First-principles data

According to PET-OMat-S (machine-learned potential), WMoIrCoCu4 [Amm2] (-1% biaxial strain in the (001) plane) has a mean atomic volume of 13.1 Å3/atom.

At the LDA level, Mg2PBr [P-6m2, hexagonal] shows a mean atomic volume of 23.5 Å3/atom.

At the AM05 level, Rb2NiTe2 [Immm] shows a mean atomic volume of 33.6 Å3/atom.

According to SevenNet-l3i5 (machine-learned potential), Mg2CaHgS4 [R3m, rhombohedral] has a mean atomic volume of 20.3 Å3/atom.

At the GFN1-xTB (tight binding) level, Ge7Sn [Cm] shows a mean atomic volume of 25.2 Å3/atom.

At the revPBE+D3(BJ) level, LaGa2 [P6/mmm, hexagonal] ((0001)-plane biaxial strain: +0.5%) shows a mean atomic volume of 23.2 Å3/atom. When unstrained LaGa2 (P6/mmm) is measured, the volume is 23.72 Å³/atom (293 K, diffraction).

At the PBE level, CdSTe4 [Pmn21, orthorhombic] shows a mean atomic volume of 33.9 Å3/atom.

At the LDA level, SnSi3C2Ge2 [P3m1, trigonal] ((0001)-plane biaxial strain: -2%) shows a mean atomic volume of 16.0 Å3/atom.

According to PET-OMat-S (machine-learned potential), GdScTe2 [R-3m, rhombohedral] has a mean atomic volume of 28.1 Å3/atom.

According to LDA, rock-salt PbTe [Fm-3m, cubic] (at a pressure of 1 GPa) has a mean atomic volume of 31.4 Å3/atom. In the lab, PbTe (Fm-3m) at ambient pressure shows a volume of 33.73 Å³/atom (diffraction).

At the PBEsol level, PbSrHf2O6 [P4/mmm, tetragonal] shows a mean atomic volume of 13.8 Å3/atom.

At the PBE level, AgWO3 [Pm-3m] shows a mean atomic volume of 12.0 Å3/atom.

At the vdW-DF-cx level, BaSrZr2O6 [Pmm2, orthorhombic] (remark: doubtful) shows a mean atomic volume of 14.5 Å3/atom.

At the PBEsol level, CrS2 [Fd-3m, cubic] (spins antiparallel between neighbouring (001) planes) shows a mean atomic volume of 16.2 Å3/atom.

At the r²SCAN+rVV10 level, NaNbO3 [R3m, rhombohedral] ((0001)-plane biaxial strain: +2.4%) shows a mean atomic volume of 12.7 Å3/atom. In experiments on unstrained NaNbO3 (Pbcm), the volume is 11.88 Å³/atom (diffraction).

According to PBE, Sn4Ge3Si3 [Imm2, orthorhombic] (+1.5% uniaxial deformation along [001]) has a mean atomic volume of 27.6 Å3/atom.